{"compound": "Sc₂InN₃", "space_group": "C2/m", "method": "r²SCAN", "remark": "without LO-TO splitting", "highest zone-center phonon frequency [cm-1]": 619}
{"compound": "Mg₃HgO₄", "space_group": "P3m1", "method": "r²SCAN", "lowest optical phonon at the zone centre (negative if imaginary) [cm⁻¹]": 26.08, "mean lattice thermal conductivity at 300 K [W/(m K)]": 8.338, "lattice thermal conductivity across the c axis at 300 K [W/(m K)]": 12.13, "lattice thermal conductivity along the c axis at 300 K [W/(m K)]": 0.748, "mean lattice thermal conductivity at 300 K with a single isotope of each element [W/(m K)]": 8.605}
{"compound": "Y₆Co₄NiPd", "space_group": "I4/mmm", "system": "+2.4% uniaxial strain along [100]", "method": "r²SCAN+rVV10", "net magnetic moment [μB/atom]": 0.19}
{"compound": "Sn₃SiGe₄", "space_group": "Pmm2", "method": "r²SCAN", "remark": "without LO-TO splitting", "highest zone-center phonon frequency [cm-1]": 354}
{"compound": "Pb3Zr2SnO9", "space_group": "P3m1", "method": "mBEEF", "calculated band gap [eV]": 3.59}
{"compound": "W₂IrPt", "space_group": "I4/mmm", "method": "r²SCAN", "density of states within about 0.2 eV of the Fermi level [states/eV per atom]": 0.551, "mean Fermi velocity [10⁵ m/s]": 5.414, "Drude plasma energy (mean over directions) [eV]": 6.552, "Drude plasma energy (in the basal plane) [eV]": 7.060, "Drude plasma energy (along c) [eV]": 5.395, "resistivity times mean free path, ρλ (mean over directions) [10⁻¹⁶ Ω m²]": 8.774}
{"compound": "LiNbIrTl", "space_group": "F-43m", "method": "BLYP", "remark": "without LO-TO splitting", "highest zone-center phonon frequency [cm-1]": 338}
{"compound": "AgAu2TeSe3I", "space_group": "Cm", "system": "-1.5% uniaxial strain along [001]", "method": "GGA-PBEsol", "remark": "without LO-TO splitting", "highest zone-center phonon frequency [cm-1]": 213}
{"compound": "B₂Al₂NAsP₂", "space_group": "C2", "method": "HISS", "volume [Å³/atom]": 13.5}
{"compound": "CaSnO₃", "space_group": "R-3", "system": "+1% biaxial strain in the (0001) plane", "method": "DD-RSH-CAM", "calculated band gap [eV]": 6.21, "lab value": "unstrained CaSnO3 (R-3): band gap 4.4 eV (powder, optical absorption)"}
{"compound": "Ga3AlAs2P2", "space_group": "Cmm2", "method": "HISS", "calculated band gap [eV]": 2.18}
{"compound": "Cd₂Ga₂S₅", "space_group": "P-3m1", "system": "on the lattice of Mg2Ga2S5", "method": "HSE06+D3", "mean distance to the nearest neighbour [Å]": 2.353, "mean distance from the Cd site to its 6 nearest neighbours [Å]": 2.627}